DFT results

We ran Boltzmann equation in r2SCAN+rVV10 on SnMnF6 (R-3, rhombohedral) (remark: without scattering by spins) and found that its ratio of κL in the most conductive direction to that in the least conductive at room temperature (Boltzmann transport, r²SCAN) is 1.39, its lowest directional κL at room temperature (r2SCAN, phonon BTE) is 4.02 W/(m·K) and its mean phonon thermal conductivity κph at room temperature calculated using r2SCAN with van der Waals corrections is 4.55 W/(m·K).

We ran DD-RSH-CAM with spin-orbit coupling on HgZn3Te4 (Pmn21) and found that its calculated Eg^dir − Eg (DD-RSH-CAM) is 0.00 eV.

We ran DFT (r2SCAN) on Ni2LaSi2 (C2/c, monoclinic) and found that its mass density is 6.25 g/cm^3, its decomposition energy (negative if stable) is -11 meV per atom, its E_coh per atom is 5.29 eV/atom and its density of states at the Fermi level is 0.53 per eV per atom.

We ran hybrid DFT (HSE06) on Li2TaNbO6 (R3) and found that its net magnetic moment μ is 0.00 μB/atom.

When MoTeSe (P-3m1, trigonal) is calculated with r2SCAN+rVV10, the V/N is 23.5 Å3/atom.

We ran hybrid DFT (HSE06) on HgGa4Sb4Te (Cm) and found that its formation energy from the elements is -0.25 eV/atom.

We ran DFT (r2SCAN) on TiIr3Al2 (C2/m) and found that its V/N is 14.0 Å3/atom.

When the (0001) surface of CaGeSe2 (R-3m, rhombohedral) is calculated with r2SCAN+rVV10 (remark: may be polar), the γ_surf is 1.74 J/m^2.

We ran DFT (r2SCAN) on V4MgS8 (F-43m, cubic) and found that its bulk modulus B is 72 GPa.

When Nb2CoMg2O8 (C2/c, monoclinic) is calculated with Boltzmann equation in r2SCAN+U, the proportion of κ_lat due to intermode phonon tunnelling at room temperature (Boltzmann transport, r²SCAN+U) is 12.00 % and the mean phonon Γ/ω at room temperature (r2SCAN+U BTE) is 1.80 %.

When the (201) surface of CuPd6Mn2 (P4_2/mnm, tetragonal) is calculated with r2SCAN+rVV10, the γ_surf is 2.01 J/m^2.

We ran HSE06, without spin-orbit coupling on calcite-type AlBO3 (R-3c) and found that its calculated bandgap of the photodiode absorber is 7.94 eV.

When the (021) surface of V3C (Cmcm, orthorhombic) is calculated with DFT (r2SCAN), the γ_surf is 2.81 J/m^2.

When Mg4YLi3 (P4/mmm, tetragonal) is calculated with DFT (r2SCAN), the formation energy from the elements is -0.06 eV/atom.

We ran DFT (r2SCAN) on Al2Ti3O (P4_132, cubic) and found that its r2SCAN λ⟨ω²⟩ with spin-orbit correction where applied is 376 meV² and its logarithmically averaged phonon energy ħω_log is 30.7 meV.

We ran hybrid DFT (HSE06) on Y3TaO7 (C2221) and found that its highest principal lattice thermal conductivity at room temperature from the Peierls–Boltzmann equation with the HSE06 hybrid functional is 3.60 W/(m·K).

When V2FeAgO7 (P-1, triclinic) is calculated with DFT (r2SCAN), the maximum local moment m_max is 3.85 Bohr magnetons, the saturation magnetisation μ_0M_s is 0.00 T and the FM stabilisation energy against the most favourable competing order is -12 meV per magnetic atom.

When Al2Co3Fe (P4/mmm, tetragonal) is calculated with DFT (r2SCAN), the formation energy from the elements is -0.42 eV/atom.

We ran r2SCAN+U on SnHfO4 (P2/c, monoclinic) and found that its G is 88 GPa and its E is 230 GPa.

We ran DFT (r2SCAN) on In2Ba3O5Te (Pmma, orthorhombic) (no spin) and found that its V/N is 19.8 Å3/atom.

We ran hybrid DFT (HSE06) on K2TiAs2O8 (P-3, trigonal) and found that its calculated minimum direct energy gap is 4.97 eV, its mass density is 3.18 g/cm^3 and its decomposition energy (negative if stable) is 17 meV per atom.

We ran DFT (r2SCAN) on Rh3ScGe2 (P6_3/mmc, hexagonal) and found that its V/N is 15.1 Å3/atom.

We ran PBEsol, with the gap widened to HSE06's on BaPo (Fm-3m, cubic) and found that its high-frequency dielectric constant with the band gap corrected to the HSE06 value is 6.1 and its static relative permittivity εr with the bandgap opened to match HSE06 is 13.1.

We ran r2SCAN+rVV10 on the (21-30) surface of SnRbP (P6_3mc, hexagonal) and found that its γ_surf is 0.56 J/m^2.

When Ti2Ho2O7 pyrochlore is calculated with DFT (r2SCAN), the V/N is 11.6 Å3/atom.

We ran r2SCAN, from the optical spectrum on TaGe2 (P6222) and found that its intraband plasma energy ħω_p is 3.82 eV.

We ran B3LYP on BaMgO2 (P3121) and found that its calculated bandgap energy is 5.08 eV.

When Na4Zn3S5 (C2) is calculated with DFT (r2SCAN), the V/N is 20.8 Å3/atom.

We ran r2SCAN+rVV10 on Sc7In3 (Cmmm) and found that its maximum local moment m_max is 0.52 Bohr magnetons, its saturation magnetisation μ_0M_s is 0.00 T, its magnitude of the spin polarization at the Fermi level is 0.00 % and its FM stabilisation energy against the most favourable competing order is -9 meV per magnetic atom.

When GaCsSe3 (P2_1/c, monoclinic) is calculated with r2SCAN+rVV10, the calculated bandgap energy is 2.06 eV. Measurements on it find an optical gap of 2.17 eV (at an unstated temperature, by diffuse reflectance, on a powder).

When Sc2Sr (I4/mmm, tetragonal) is calculated with DFT (r2SCAN), the V/N is 32.9 Å3/atom.

When MnMoZr (Imma, orthorhombic) is calculated with DFT (r2SCAN), the V/N is 16.9 Å3/atom.